Computed values

* MgK2ZnH2F4 in I4/mmm, No. 139: HSE06 hybrid DFT density 3.037 g/cm³, mean distance to the nearest neighbour 2.022 Å, lattice constant a 6.035 Å, lattice constant c 7.383 Å, mean distance from F to its 2 nearest neighbours 2.134 Å, mean distance from H to its 2 nearest neighbours 1.846 Å
* TaZr3C4 in Pm-3m, No. 221: r2SCAN meta-GGA density 8.357 g/cm³, mean distance to the nearest neighbour 2.320 Å, lattice constant a 4.640 Å, mean distance from the Zr site to its 6 nearest neighbours 2.320 Å
* BaMg4Ge3 in P4/mmm, No. 123: r2SCAN meta-GGA density 4.026 g/cm³, mean distance to the nearest neighbour 2.812 Å, lattice constant a 4.626 Å, lattice constant c 8.721 Å, mean distance from the Ba site to its 16 nearest neighbours 3.569 Å [lab value: a = 4.633 Å]
* PbZnSe2 in P63mc, No. 186: r2SCAN meta-GGA density 5.980 g/cm³, mean distance to the nearest neighbour 2.578 Å, lattice constant a 4.074 Å, lattice constant c 16.64 Å, mean distance from the Pb site to its 4 nearest neighbours 2.992 Å